Calculations on ordered Ti<sub>3</sub>Mo<sub>0.5</sub>W<sub>0.5</sub>Co<sub>2</sub> [I4/mmm] with HISS yield a volume of 14 Å³/atom.

With MACE-MPA-0 (machine-learned potential), we obtain for Ni<sub>4</sub>Ag<sub>4</sub>Ge [I4/mmm] a lowest optical phonon at the zone centre (negative if imaginary) of 60.07 cm⁻¹.

Calculations on CaO [P6<sub>3</sub>mc] with r2SCAN+rVV10+SOC yield a volume of 16 Å³/atom. In experiments on CaO (Fm-3m), the volume is 13.92 Å³/atom (298 K, diffraction).

With optB88-vdW, we obtain for MgC<sub>2</sub> [P4<sub>2</sub>/mnm] a volume of 13 Å³/atom.

With DFT (LDA), we obtain for ordered Sr<sub>0.5</sub>Ca<sub>0.5</sub>Si<sub>2</sub> [P-3m1] a volume of 21 Å³/atom.

With DFT-PBEsol, we obtain for BeAl<sub>2</sub>Te<sub>4</sub> [I-4] a volume of 28 Å³/atom.

With MACE-MPA-0 (machine-learned potential), we obtain for Rh<sub>2</sub>SnPb<sub>3</sub> [Pn-3m] a formation energy of -0.1 eV/atom.

With HISS, we obtain for ordered SrCaSi<sub>0.5</sub>Ge<sub>0.5</sub>O<sub>4</sub> [C2] a shear modulus (Hill average) of 41.47 GPa, a Young's modulus (Hill average) of 109.1 GPa, a highest zone-centre vibration of the computed cell of 926.5 cm⁻¹, an energy of mixing from Sr4SiGeO8 and Ca4SiGeO8 in the F222 structure of -0.352 meV/atom, a Poisson's ratio (Hill average) of 0.315 and a longitudinal speed of sound in a polycrystal of 6.183 km/s.

Calculations on La4SnGe3 [Cm] (-3% biaxial strain in the (010) plane) with DFT-r2SCAN yield a volume of 27 Å³/atom.

With DFT-r2SCAN, we obtain for Sr<sub>2</sub>LuFeO<sub>6</sub> [Fm-3m] (remark: not the ground state) a magnetic moment of 0.3 μB/atom.

With rev-vdW-DF2, we obtain for In<sub>2</sub>Sb [P6<sub>3</sub>/mmc] a formation energy of 0.0 eV/atom.

Calculations on Sr<sub>2</sub>Nb<sub>2</sub>O<sub>7</sub> [C2/m] with DFT-r2SCAN yield a mean distance from the Sr site to its 6 nearest neighbours of 2.489 Å.

With DFT-r2SCAN, we obtain for ordered Mg<sub>0.25</sub>Cd<sub>0.75</sub>S<sub>0.5</sub>Se<sub>0.5</sub> [R3m] ((0001) in-plane biaxial strain of +1%) (remark: without LO-TO splitting) a highest zone-center phonon of 299 cm-1.

Calculations on ordered Sn<sub>0.5</sub>Si<sub>0.125</sub>Ge<sub>0.375</sub> [R3m] with DFT-PBEsol (remark: without LO-TO splitting) yield a highest zone-center phonon of 318 cm-1.

With PET-OMAD-S (machine-learned potential), we obtain for KAgSe [P4/nmm] ([001]–[110] shear strain: +5.4%) a lowest optical phonon at the zone centre (negative if imaginary) of 46.29 cm⁻¹.

With DFT-HSE06, we obtain for MoW2Co [Ama2] a volume of 15 Å³/atom.

Calculations on Nb2GaP [R-3m] (on the lattice of Zr2GaP) with DFT-HSE06 yield a theoretical band gap of 0.0 eV.

Calculations on Ag2ZrCl6 [R-3] (+1% biaxial strain in the (0001) plane) with rVV10 (remark: without LO-TO splitting) yield a highest zone-center phonon of 311 cm-1.

With DFT-HSE06, we obtain for RbKNaRhH<sub>6</sub> [P3m1] an electron effective mass of 0.82 m_e.

Calculations on ZnTeO<sub>4</sub> [P2/c] ((010) in-plane biaxial strain of +2.4%) with MACE-MPA-0 (machine-learned potential) yield a volume of 12 Å³/atom.

With MACE-MPA-0 (machine-learned potential), we obtain for Mn3AuN [P-4m2] (remark: doubtful) a formation energy of -0.2 eV/atom.

Calculations on LaSc<sub>2</sub>O<sub>4</sub>I [P4/mmm] with SCAN (remark: doubtful: the cell isn't fully relaxed) yield a formation energy of -3.4 eV/atom.

Calculations on Bi2GeO5 [Cmc21] (+3% biaxial strain in the (001) plane, other dimensions held) with DFT-r2SCAN (remark: without LO-TO splitting) yield a highest zone-center phonon of 856 cm-1.

Calculations on Ca2SeF2 [Fmmm] with DFT-PBEsol yield a volume of 17 Å³/atom.

Calculations on TaZrCrRu [P4mm] with MACE-MPA-0 (machine-learned potential) yield an elastic constant C44 of 62.85 GPa, a Poisson's ratio (Hill average) of 0.310, a longitudinal speed of sound in a polycrystal of 5.228 km/s, a transverse speed of sound in a polycrystal of 2.744 km/s and an elastic Debye temperature of 360.7 K.

With DFT-r2SCAN, we obtain for Pb2MgSn2S5 [R-3m] a formation energy of -0.7 eV/atom.

With DFT-HSE06, we obtain for MgCd<sub>5</sub> [P-62m] a theoretical band gap of 0.0 eV.

Calculations on AgCuCl<sub>6</sub> [P312] with DFT (LDA) yield a theoretical band gap of 0.0 eV.

Calculations on Rb<sub>2</sub>PbCl<sub>6</sub> [Fm-3m] with PET-MAD-S 1.6 (machine-learned potential) yield a formation energy of -1.6 eV/atom. In the lab, it shows a formation enthalpy of -1293 kJ/mol (single crystal, 298 K).

Calculations on ordered Sc<sub>0.25</sub>In<sub>0.25</sub>Al<sub>0.5</sub>N [Cm] with DFT-PBEsol yield an electron effective mass of 0.60 m_e.

With PET-MAD-S 1.6 (machine-learned potential), we obtain for Zr<sub>6</sub>Ag<sub>3</sub>AlIn<sub>2</sub> [Cmmm] a shear modulus (Hill average) of 29.21 GPa, a Young's modulus (Hill average) of 79.75 GPa, a highest zone-centre vibration of the computed cell of 262.0 cm⁻¹, an energy of mixing from Zr2AgAl and Zr2AgIn in the P4/mmm structure of 12.25 meV/atom, a Poisson's ratio (Hill average) of 0.365 and a longitudinal speed of sound in a polycrystal of 4.234 km/s.

With MACE-MPA-0 (machine-learned potential), we obtain for RhCu2In [I-4m2] a shear modulus (Hill average) of 40.56 GPa, a Young's modulus (Hill average) of 110.0 GPa, an elastic constant C11 of 154.8 GPa, an elastic constant C12 of 112.1 GPa, an elastic constant C13 of 113.6 GPa and an elastic constant C33 of 151.4 GPa.